DFT results

r2SCAN+rVV10 run on Ta5Rh (P4/mmm), Mn_{Ta} defect (site 2 of 3), on 1 of 20 sublattice sites finished: DOS within ~0.4 eV of E_F = 0.807 states/eV per atom, spin polarisation in the vicinity of the Fermi level = 6.82 %, total magnetic moment per cell = 3.81 μ_B, maximum local spin moment = 3.801 μ_B
PBEsol+DMFT run on Cr4InAlC2 (11-20) surface (P-6m2), 4.3 Å thick finished: largest paramagnetic-state d-shell local moment at long times = 1.875 μ_B, instantaneous d-shell moment (maximum over sites) = 2.622 μ_B
LDA run on WNi3 (0001) surface (P63/mmc), 4.2 Å thick finished: E_vac − E_F = 5.22 eV
HSE06 run on silver aluminium diselenide (P-4m2), Zn_{Ag} defect, on 1 of 8 sublattice sites finished: calculated largest spacing between adjacent energy levels near the Fermi level = 1.585 eV, calculated highest occupied to lowest unoccupied eigenvalue gap = 0.000 eV [measured: undoped AgAlSe2 (I-42d): band gap 2.7 eV (powder, diffuse reflectance)]
PBEsol run on L21 MnCo2Ge finished: lattice parameter a = 5.653 Å [measured: a = 5.743 Å (L21, 298 K)]
r2SCAN run on YTlGeBr6 (11-20) surface (P312), 14.4 Å thick finished: calculated E_g^dir = 3.712 eV
HSE06 run on InAl6Sb7 (R3m), Hg_{In} defect, on 1 of 4 sublattice sites finished: calculated highest occupied to lowest unoccupied eigenvalue gap = 0.000 eV
r2SCAN+rVV10 run on Ni4Au2Sn7 (001) surface (C2/m), 8.2 Å thick finished: E_vac − E_F = 4.81 eV
PBEsol run on hcp Hf (P63/mmc) finished: V/N = 21.7 Å³ per atom [measured: volume 22.38 Å³/atom (diffraction)]
LDA run on AgCuAl6 (Fm-3m), Pt_{Cu} defect, on 1 of 4 sublattice sites (remark: doubtful: it includes the strain energy of another functional's geometry) finished: substitution energy = -1.70 eV
r2SCAN+rVV10 run on D03 Cu3Al, Pd_{Al} defect, on 1 of 8 sublattice sites (remark: doubtful) finished: substitution energy = 0.56 eV
SCAN run on CoNiAl (I41md) finished: DOS within ~0.4 eV of E_F = 0.518 states/eV per atom, spin polarisation in the vicinity of the Fermi level = -13.51 %, maximum local spin moment = 1.694 μ_B
PBEsol run on Ti5Co6Zn (Immm) finished: softest optical mode frequency at q = 0 (negative if unstable) = 110.6 cm-1
r2SCAN run on BaAu2GeSn (P4/nmm) finished: lattice parameter a = 4.671 Å, c-axis length = 11.16 Å
r2SCAN run on rock-salt manganese mononitride (remark: not the ground state) finished: DOS within ~0.4 eV of E_F = 0.390 states/eV per atom, spin polarisation in the vicinity of the Fermi level = 40.49 %, maximum local spin moment = 3.482 μ_B [measured: MnN (θ, tetragonally distorted rocksalt, I4/mmm): ordered moment 3.3 μB (for Mn, 298 K, neutron powder diffraction)]
PBEsol run on MnAl2Ge (Cmcm), (001) surface, 15.7 Å film finished: mean nearest-neighbor separation = 2.465 Å, film thickness t from the outermost nuclear positions = 14.29 Å, minimum interatomic distance = 2.387 Å
PBEsol+U run on PbFCl-type dysprosium oxide chloride finished: maximum local spin moment = 4.907 μ_B [measured: ordered moment 10.1 μB (tetragonal PbFCl-type, for Dy, 3.5 K, powder neutron diffraction)]
HSE12 run on Y8C3NS4 (R-3m), neutral Y_{i} defect, simulation box of 32 atoms finished: DOS within ~0.4 eV of E_F = 0.166 states/eV per atom
PBEsol run on Hf4ON4 (I4/m) finished: DOS within ~0.4 eV of E_F = 0.192 states/eV per atom, alloy formation enthalpy from the I4/m parent compounds Hf4O5 and Hf4N5 = -130.2 meV atom⁻¹
PBEsol run on RhCo2Al3 (110) surface (P4/mmm), 4.1 Å thick finished: E_vac − E_F = 4.78 eV
r2SCAN run on La5Au (P4/mmm) finished: DOS within ~0.2 eV of E_F = 1.383 states/eV per atom
GAM run on BaMg2S3 (010) surface (Immm), 10.3 Å thick finished: calculated electronic band gap = 2.34 eV
r2SCAN run on barium hexafluorostannate (Fm-3m), neutral Va_{Ba} defect, simulation box of 32 atoms finished: total magnetic moment per cell = 2 μ_B, maximum local spin moment = 0.231 μ_B
MACE-MPA-0 (machine-learned potential) run on YTi2Co3 (P4/mmm) finished: formation energy from the elements = -0.30 eV atom⁻¹
r2SCAN run on LiTiIrSi (F-43m), Ca substituting for Li, 1 in 16 finished: lattice parameter a = 5.984 Å, mean distance between the dopant and its 8 nearest neighbours = 2.690 Å, atomic volume change ΔΩ/Ω_0 = 1.442 %
r2SCAN+D3(BJ) run on RbScHgBr6 (11-20) surface (P312), 3.5 Å thick finished: surface energy γ = 0.17 J m-2
BEEF-vdW run on V5MnSi2 (P-4m2) (remark: doubtful: the average over energy may be far from the value at the Fermi level itself, and can even change the other way) finished: DOS within ~0.4 eV of E_F = 0.893 states/eV per atom
PBEsol run on L12 TaRh3 (111) surface (Pm-3m), 8.9 Å thick finished: E_vac − E_F = 5.04 eV
r2SCAN+rVV10 run on full-Heusler Co2FeAl, Ge_{Al} defect, on 1 of 8 sublattice sites finished: total magnetic moment per cell = 41.02 μ_B, maximum local spin moment = 2.971 μ_B
HSE06 run on YSc3CNS2 (C2/m) finished: V/N = 15.6 Å³ per atom
rVV10 run on ZrGeSeTe3 (Cmc21) finished: calculated largest spacing between adjacent energy levels near the Fermi level = 0.402 eV, calculated highest occupied to lowest unoccupied eigenvalue gap = 0.402 eV
r2SCAN run on Ga7AlAs2Sb6 (Pm), neutral Va_{Sb} defect (site 5 of 6), simulation box of 32 atoms finished: average outward displacement of the defect's nearest neighbors = -0.297 Å, maximum displacement of a host atom from its unrelaxed position = 1.116 Å